Cd<sub>3</sub>Hg<sub>2</sub>Zn<sub>2</sub>Te<sub>7</sub> [#160] (+1.5% biaxial strain parallel to (0001)) was studied in CHGNet 0.3.0 (machine-learned potential), where its strain energy equals 0.689 meV atom⁻¹ and its average in-plane normal stress (+ tensile, − compressive) equals 0.221 GPa.

V<sub>4</sub>Ni<sub>2</sub>C [#227] was studied in GGA-PBE, where its cell volume per atom equals 12 Å³/atom.

HgZnSe2 [P3m1] was studied in GGA-PBE, where its cell volume per atom equals 27 Å³/atom.

Within PET-MAD-S 1.6+D3(BJ) (machine-learned potential), elpasolite Cs<sub>2</sub>NaYF<sub>6</sub> is found to have a cell volume per atom of 18 Å³/atom.

Within HSE06@PBE, Cs<sub>4</sub>SnO<sub>4</sub> [#2] (at the lattice parameters of Rb<sub>4</sub>SnO<sub>4</sub>) is found to have a theoretical direct band gap of 4.365 eV.

Within SevenNet-l3i5 (machine-learned potential), Sb<sub>2</sub>SiO<sub>5</sub> [#36] is found to have an E<sub>form</sub> of -1.8 eV/atom.

Sr2Cu3O4Br2 [I4/mmm] was studied in PW91, where its theoretical energy gap equals 0.0 eV.

Within GGA-PBE, VCuNi [Imm2] (on the lattice of VPtNi) is found to have an electronic DOS in a window of about ±0.2 eV centered on the Fermi energy of 0.823 states/eV per atom and an avg. Fermi velocity v<sub>F</sub> of 2.848 10⁵ m/s.

Within GGA-PBEsol, a 2D sheet of TaReS<sub>4</sub> is found to have an ionization energy of 5.7 eV.

CsKHCl [#99] (uniaxial strain ∥ [001]: +2.4%) was studied in r2SCAN meta-GGA, where its theoretical energy gap equals 3.4 eV.

Within WC, alpha-AlF<sub>3</sub> (4 GPa) is found to have a theoretical energy gap of 7.9 eV. As measured, AlF3 (R-3c) at ambient pressure has a band gap of 11.0 eV (approximate value).

L11 NiCu was studied in WC, where its E<sub>form</sub> equals 0.0 eV/atom.

HfSi3C4 [P3m1] was studied in PET-OMat-S (machine-learned potential), where its modulus of rigidity (Hill average) equals 61.26 GPa, its modulus of elasticity (Hill average) equals 164.9 GPa, its second-order elastic constant C<sub>11</sub> equals 365.1 GPa, its second-order elastic constant C<sub>12</sub> equals 86.79 GPa, its second-order elastic constant C<sub>13</sub> equals 73.17 GPa and its second-order elastic constant C<sub>33</sub> equals 411.6 GPa.

CdZn<sub>2</sub>Se<sub>3</sub> [#156] (uniaxial strain ∥ [11-20]: +1.5%, transverse dimensions constant) was studied in GGA-PBE, where its electron band mass equals 0.07 m₀.

Cu5Zn [P-3m1] (+2.4% biaxial strain in the (11-20) plane, other dimensions held) was studied in GGA-PBE, where its electronic DOS in a window of about ±0.2 eV centered on the Fermi energy equals 0.292 states/eV per atom.

RbCrOF<sub>3</sub> [#55] was studied in PBE+U, where its cell volume per atom equals 17 Å³/atom.

ordered Ga<sub>0.5</sub>Al<sub>0.5</sub>Sb<sub>0.25</sub>P<sub>0.25</sub>As<sub>0.5</sub> [#39] (-4.5% biaxial strain parallel to (010)) was studied in mBJ, where its electron band mass equals 0.25 m₀.

Within PET-MAD-S 1.6+D3(BJ) (machine-learned potential), ordered Cs<sub>0.5</sub>Rb<sub>0.5</sub>MgBr<sub>3</sub> [#187] (remark: without LO-TO splitting) is found to have a highest phonon wavenumber at q = 0 (without LO–TO splitting) of 341 cm-1.

Within DFT-LDA, In<sub>2</sub>GaSb<sub>3</sub> [#20] (remark: doubtful: it includes the strain energy of another functional's geometry) is found to have an E<sub>form</sub> of -0.1 eV/atom.

Within PET-MAD-S 1.6 (machine-learned potential), Sn3Sb5 [P4mm] is found to have a cell volume per atom of 31 Å³/atom.

rhombohedral GeSe [#160] was studied in GGA-PBE, where its cell volume per atom equals 24 Å³/atom. As measured, GeSe (Pnma) has a volume of 22.57 Å³/atom (diffraction).

Within WC, ordered SnS<sub>0.5</sub>Se<sub>0.5</sub> [#123] (uniaxial strain ∥ [100]: +1.6%, transverse dimensions constant) is found to have a strain energy of 2.001 meV atom⁻¹ and a tension-positive uniaxial stress of 1.491 GPa.

Within r2SCAN meta-GGA, beta-tin-type InSb (-0.5% biaxial strain parallel to (001)) is found to have a lattice parameter a of 5.824 Å, a unit cell dimension c of 3.234 Å, a crystallographic density D<sub>x</sub> of 7.164 g/cm3, an average nearest-neighbor distance of 3.022 Å, a shortest Sb–neighbor distance in the first coordination shell of 3.022 Å and a maximum distance from Sb to its first-shell neighbors of 3.234 Å. When unstrained InSb (zincblende, F-43m) is measured, the density is 5.7751 g/cm³ (300 K).

Within MACE-MPA-0 (machine-learned potential), LuGaPb [#74] is found to have a cell volume per atom of 25 Å³/atom.